Simulation summary

formula, symmetry, functional, volume [Å³/atom], expt.
Eu3MgSi2O8, C2/c, r2SCAN, 13, -
ordered K0.5Na0.5H, R-3m, rev-vdW-DF2, 18, -
ordered La3In0.5Ga0.5, P4/mmm, PBEsol, 29, -
BiPt2Te3, P3m1, r2SCAN, 26, -
ClLaO3, Pcca, r²SCAN+rVV10, 16, -
TiH3, Pm-3n, LDA, 5, -
Hg2InLi2, P4/mbm, r2SCAN, 20, -
HO2Tl, R3m, r²SCAN+rVV10, 12, -
CuPbY, P6_3mc, r2SCAN, 22, -
Li2MgB2, P-6m2, r2SCAN, 14, -
BSiY, P-6m2, r2SCAN, 15, -
cubic terbium dihydride, -, r2SCAN, 12, volume 12.03 Å³/atom (diffraction)